First-principles data

Calculations on the V-Ni-Ga compound VNiGa (I4mm) with r2SCAN meta-GGA yield an avg. Bader charge (V) of 0.78 e, an avg. Bader charge (Ni) of -0.60 e and an avg. Bader charge (Ga) of -0.17 e.

Calculations on Ba2Ir2Ge2B (C2/m) with r2SCAN meta-GGA yield an orbital-resolved DOS at E_F for Ba 5d (eV⁻¹ per Ba atom) of 0.33, an orbital-resolved DOS at E_F for Ir 5d (eV⁻¹ per Ir atom) of 0.30, an orbital-resolved DOS at E_F for Ge 4s (eV⁻¹ per Ge atom) of 0.012, an orbital-resolved DOS at E_F for Ge 4p (eV⁻¹ per Ge atom) of 0.31 and an orbital-resolved DOS at E_F for B 2p (eV⁻¹ per B atom) of 0.16.

Calculations on the Sr-Ag-Ga compound SrAg2Ga2 (I4/mmm) with r2SCAN meta-GGA yield an unscreened Drude plasma energy of 6.33 eV, a minimum unscreened ħω_p over polarizations of 4.62 eV, a lowest plasmon excitation energy of 10.69 eV, a localised surface plasmon Q factor (−ε_1/ε_2) for 633 nm light of 1.5, a fraction of incident sunlight absorbed by an opaque specimen of 24 % and a luminous transmittance of a 10 nm thick film of 36 %.

With r2SCAN meta-GGA, we obtain for La2Ir2Au (Immm) an unscreened Drude plasma energy of 3.73 eV, a minimum unscreened ħω_p over polarizations of 3.37 eV, a lowest plasmon excitation energy of 12.69 eV, a fraction of incident sunlight absorbed by an opaque specimen of 48 %, a luminous transmittance of a 10 nm thick film of 28 % and a hyperbolic bandwidth of 0.00 eV.

With r2SCAN+U, we obtain for the magnesium cobalt oxide MgCo4O8 (C2/m) an E_f of -1.31 eV per atom.

Calculations on the yttrium uranium chloride YUCl6 (R-3) with r2SCAN+U yield a magnetic moment per atom of 0.38 μ_B/atom.

With r2SCAN meta-GGA, we obtain for the La-Ni-Ga compound La2Ni9Ga (Cmmm) a minimum Ni–Ni interatomic distance of 2.44 Å, a distance between the nearest nickel and gallium atoms of 2.47 Å and a distance between the nearest lanthanum and nickel atoms of 2.83 Å.

Calculations on AlWO4 (P21/c) with r2SCAN+U yield a 44 component of the elastic stiffness tensor in Voigt notation of 168 GPa, a 55 component of the elastic stiffness tensor in Voigt notation of 124 GPa, a 66 component of the elastic stiffness tensor in Voigt notation of 185 GPa, a 15 component of the elastic stiffness tensor in Voigt notation of 61.2 GPa, a 25 component of the elastic stiffness tensor in Voigt notation of -21.6 GPa and a 35 component of the elastic stiffness tensor in Voigt notation of 21.8 GPa.

With r2SCAN+rVV10, we obtain for the rubidium cerium magnesium sulfide Rb2Ce2MgS6 (C2/m) an electric field gradient (EFG) V_zz at magnesium nuclei of -0.44 ×10²¹ V/m², an asymmetry parameter η of the Mg EFG tensor of 0.51, a Mg NQCC (absolute value) of 2.10 MHz and a position of the highest-frequency peak in the magnesium NQR spectrum of 0.602 MHz.

With HSE06 hybrid DFT, we obtain for C22H38O6 (P1) a computed minimum direct energy gap of 5.48 eV and a computed band gap with SOC of 5.26 eV.

Calculations on the zinc tungsten nitride ZnWN2 (P6_3/mmc) with r2SCAN meta-GGA yield a bulk elastic modulus of 289 GPa.

With r2SCAN+rVV10, we obtain for the francium dysprosium telluride FrDyTe4 (P4/nbm) a cell volume per atom of 37.4 A^3/atom.

Calculations on CaCu8In3 (R3m) with r2SCAN meta-GGA yield a ρλ product along the least favorable axis of 14.0 ×10⁻¹⁶ Ω m².

Calculations on the V-Co-Ga compound V2Co3Ga3 (Immm) with r2SCAN meta-GGA yield a cell volume per atom of 12.1 A^3/atom.

With r2SCAN+U, we obtain for FeGa2(PO4)3 (C2) a magnetic moment per atom of 0.00 μ_B/atom.

Calculations on ilmenite-type LiAsO3 (R-3) with r2SCAN meta-GGA yield a pressure coefficient of the band gap dE_g/dP of 55.8 meV/GPa, a computed band gap volume deformation potential of -4.96 eV, a computed hydrostatic deformation potential of the lowest direct gap (dE/d ln V) of -5.02 eV and a hydrostatic bulk modulus of 88.8 GPa.

With r2SCAN meta-GGA, we obtain for the Mössbauer signal from 121Sb nuclei in magnesium rhodium antimonide Mg2Rh3Sb (Cmmm) an isomeric shift of Sb referred to InSb of 3.44 mm/s, a Mössbauer quadrupole coupling of antimony of -0.80 mm/s, an electric field gradient (EFG) V_zz at antimony nuclei of 1.82 ×10²¹ V/m² and an asymmetry parameter η of the Sb EFG tensor of 0.79.

Calculations on the lanthanum palladium germanide La3Pd20Ge6 (Fm-3m) with r2SCAN meta-GGA yield a lightness (L*) of 73, a redness (a*) of 6, a CIELAB b* of 0.00 and a C* (CIELAB color) of 6.

Calculations on C14H11NO2 (P-1) with r2SCAN+rVV10 yield an electron effective mass m_e* at 14° to [1−10] of 5.1 m_e and an electron effective mass m_e* at 14° to [110] of 7.7 m_e.

With r2SCAN+rVV10, we obtain for alpha-V2O5 a 44 component of the elastic stiffness tensor in Voigt notation of 42.5 GPa, a 55 component of the elastic stiffness tensor in Voigt notation of 35.4 GPa and a 66 component of the elastic stiffness tensor in Voigt notation of 45.3 GPa.

Calculations on the Gd-Ni-Hg compound Gd3Ni2Hg2 (Cmmm) with r2SCAN meta-GGA yield an orbital-resolved DOS at E_F for Gd 5d (eV⁻¹ per Gd atom) of 0.71, an orbital-resolved DOS at E_F for Gd 4f (eV⁻¹ per Gd atom) of 0.041, an orbital-resolved DOS at E_F for Ni 3d (eV⁻¹ per Ni atom) of 0.46 and an orbital-resolved DOS at E_F for Hg 5d (eV⁻¹ per Hg atom) of 0.027.

Calculations on the Hf-Zr-Rh-Cu compound HfZrRhCu (F-43m) with r2SCAN meta-GGA yield a Fermi-level density of states of 0.78 per eV per atom.

Calculations on the barium gold germanide BaAu2Ge2 (I4/mmm) with r2SCAN meta-GGA yield a position of the reflectivity dip of 650 nm and a reflectivity at the dip of 45 %.

Calculations on Hg5At2 (C2/m) with r2SCAN+rVV10 shifted to the HSE06 gap yield a refractive index at 589 nm nearly normal to the ab plane of 3.68, a RI at 589 nm (vibration direction 6° from a) of 5.07 and a n_b(589 nm) of 4.38.

Calculations on Hf4AlSn (I422) with r2SCAN meta-GGA yield a Fermi-level density of states of 0.55 per eV per atom.

Calculations on SiCH2Cl3 (P2_1/c) with r2SCAN+rVV10 yield a cell volume per atom of 18.8 A^3/atom. Experiment gives it a volume of 19.73 Å³/atom (205 K, diffraction).

Calculations on the Ag-In-Sn compound AgInSn (P1) with r2SCAN meta-GGA yield an absorptive part of the interband relative permittivity at 0.5 eV of 111, an absorptive part of the interband relative permittivity at 0.75 eV of 88, an absorptive part of the interband relative permittivity at 1 eV of 65, an absorptive part of the interband relative permittivity at 1.25 eV of 50, an absorptive part of the interband relative permittivity at 1.5 eV of 46 and an absorptive part of the interband relative permittivity at 2 eV of 26.

With HSE06 hybrid DFT, we obtain for Rb2Ga2As2O7 (P-3m1) a computed E_gap of 5.54 eV.

With r2SCAN meta-GGA, we obtain for the Ca-Y-Mg compound Ca5YMg6 (Immm) a bulk elastic modulus of 29 GPa.

Calculations on the cesium ruthenium chloride CsRuCl6 (R-3m) with r2SCAN+rVV10 yield a distance between the nearest ruthenium and chlorine atoms of 2.30 Å and a distance between the nearest cesium and chlorine atoms of 3.53 Å.

Calculations on Rb3ScSb2Te6 (C2/m) with r2SCAN+rVV10 yield a bulk elastic modulus of 32 GPa.

Calculations on ordered Rb0.5K0.5CdP (P-3m1) with r2SCAN+rVV10 yield an electron effective mass of 0.10 m_e.